{"compound": "hexagonal Y₂O₂S", "system": "biaxially strained by -1% in the (11-20) plane", "method": "PET-OMat-S (machine-learned potential)", "volume [Å³ per atom]": 16.4}
{"compound": "Pd₆GeSi₂", "space_group": "P-62m", "system": "uniaxially strained by +1.5% along [11-20]", "method": "r²SCAN", "volume [Å³ per atom]": 14.5}
{"compound": "PdCo₂Si₆", "space_group": "P-3m1", "method": "GGA-PBE", "volume [Å³ per atom]": 13.9}
{"compound": "NbBiSr₂O₆", "space_group": "P4/mmm", "method": "MACE-MPA-0 (machine-learned potential)", "volume [Å³ per atom]": 15.6}
{"compound": "4H-Ge", "space_group": "P6₃/mmc", "system": "biaxially strained by +1.5% in the (0001) plane", "expt.": "unstrained Ge (Fd-3m): volume 22.64 Å³/atom (298 K, diffraction)", "method": "Tersoff (force field)", "volume [Å³ per atom]": 23.2}
{"compound": "V₂S₅", "space_group": "I4/mmm", "system": "1.5 GPa", "method": "MACE-MPA-0 (machine-learned potential)", "volume [Å³ per atom]": 28.8}
{"compound": "Sn2SSe", "space_group": "R-3m", "method": "LDA", "volume [Å³ per atom]": 24.4}
{"compound": "SnSiO₄", "space_group": "P2", "method": "PBE+D3(BJ)", "volume [Å³ per atom]": 14.8}
{"compound": "Ge₅Si₂C₃", "space_group": "Cm", "method": "r²SCAN", "volume [Å³ per atom]": 14.1}
{"compound": "CoFeSi₄", "space_group": "R-3m", "system": "uniaxially strained by -1.2% along [1-100]", "method": "PET-OMat-S (machine-learned potential)", "volume [Å³ per atom]": 12.9}
{"compound": "WVSi₄", "space_group": "Cmmm", "system": "uniaxially strained by +1% along [100]", "method": "PET-OMAD-S (machine-learned potential)", "volume [Å³ per atom]": 13.1}
{"compound": "InAlN2", "space_group": "P3m1", "system": "-1% biaxial strain in the (10-10) plane", "method": "LDA", "volume [Å³ per atom]": 12.5}
{"compound": "Ge₇Si", "space_group": "Pmn2₁", "method": "r²SCAN", "volume [Å³ per atom]": 22.4}
{"compound": "ZrO2", "space_group": "C2/m", "expt.": "ZrO2 (P21/c): volume 11.88 Å³/atom (diffraction)", "method": "rigid-ion Morse (force field)", "volume [Å³ per atom]": 15.1}
{"compound": "CuAu-ordered AlGaAs₂", "space_group": "P-4m2", "method": "r²SCAN", "volume [Å³ per atom]": 22.9}
{"compound": "Ga3AlAs3Sb", "space_group": "Pmm2", "method": "GFN1-xTB (tight binding)", "volume [Å³ per atom]": 24.6}
{"compound": "TaCrC₂", "space_group": "R-3m", "system": "ferromagnetic", "method": "r²SCAN", "remark": "doubtful", "volume [Å³ per atom]": 10.2}
{"compound": "Pb2ZrTiO6", "space_group": "R3m", "system": "-2% uniaxial strain along [0001]", "method": "PET-MAD-S 1.6 (machine-learned potential)", "volume [Å³ per atom]": 13.4}
{"compound": "CrO", "space_group": "P42/mmc", "system": "+1.6% biaxial strain in the (001) plane", "method": "r²SCAN", "volume [Å³ per atom]": 11.8}
{"compound": "BN", "space_group": "Fmm2", "system": "uniaxially strained by +2.4% along [100]", "expt.": "unstrained BN (F-43m): volume 5.91 Å³/atom (diffraction)", "method": "rVV10", "volume [Å³ per atom]": 9.3}
{"compound": "Cd₄Se₃Te", "space_group": "P3m1", "system": "uniaxially strained by -3% along [0001]", "method": "PET-OMat-S+D3(BJ) (machine-learned potential)", "volume [Å³ per atom]": 29.8}
{"compound": "TaAu₃S₂Te₂", "space_group": "Cmm2", "system": "biaxially strained by -1.6% in the (010) plane", "method": "LDA", "volume [Å³ per atom]": 25.9}
{"compound": "VO₂", "space_group": "I4/mmm", "system": "ferromagnetic", "expt.": "VO2 (P21/c): volume 9.84 Å³/atom (diffraction)", "method": "GGA-PBEsol", "volume [Å³ per atom]": 23.1}
{"compound": "Ti₃ZrO₈", "space_group": "Cm", "system": "20 GPa", "method": "rigid-ion Morse (force field)", "remark": "doubtful", "volume [Å³ per atom]": 10.8}